Calculated properties

With r2SCAN+rVV10, we obtain for ordered Ga0.25Al0.75N (space group Pmn21, #31) a bulk modulus of 210 GPa.
With r2SCAN, we obtain for Pb8Cr7SiO32 (space group P1, #1) a magnetic moment of 0.00 μB per atom.
With r2SCAN, we obtain for A15 Zr3Au (space group Pm-3n) a shear modulus of 56 GPa and a Young's modulus of 145 GPa.
Calculations on SrNb2Se4 (space group P212121) with the study of doping limits (r2SCAN+rVV10, against HSE06's band edges) yield a p-type doping limit above the valence-band top of -1.31 eV and a n-type doping limit below the conduction-band bottom of 1.08 eV.
Calculations on the (0001) face of alpha-tristrontium phosphate (space group R-3m, #166) (against: SiC) with band alignment (HSE06, as a correction to r2SCAN) yield a barrier for electrons from cubic SiC by HSE06 of 6.39 eV, a barrier for holes from cubic SiC by HSE06 of -1.22 eV and a limiting barrier from cubic SiC by HSE06 at the most stable face of -1.22 eV.
Calculations on RhPb (space group P6/mmm, #191) with r2SCAN+rVV10 yield a volume of 20.7 Å³ per atom. Experimentally, it has a volume of 20.61 Å³/atom (diffraction).
Calculations on the (10-13) surface of ZrAgZn (space group P63/mmc) with r2SCAN yield a surface energy of 1.49 J/m².
With r2SCAN, we obtain for Rb2Zn3Sn2S8 (space group C222, #21) a volume of 24.2 Å³ per atom.
With r2SCAN+rVV10, we obtain for TlTiSbO6 (space group P312, #149) a density of 7.14 g/cm³, an energy above competing phases of 34 meV/atom and a cohesive energy of 4.99 eV/atom.
Calculations on AcSe (space group Fm-3m) with r2SCAN+rVV10 yield a formation energy of -2.17 eV per atom.
Calculations on Rb2MgSiTe2Se2 (space group P21212) with r2SCAN+rVV10 yield a volume of 31.2 Å³ per atom.
With r2SCAN, we obtain for a neutral O vacancy in Al2VO4 (space group Imma) (O-rich) a formation energy of 5.79 eV.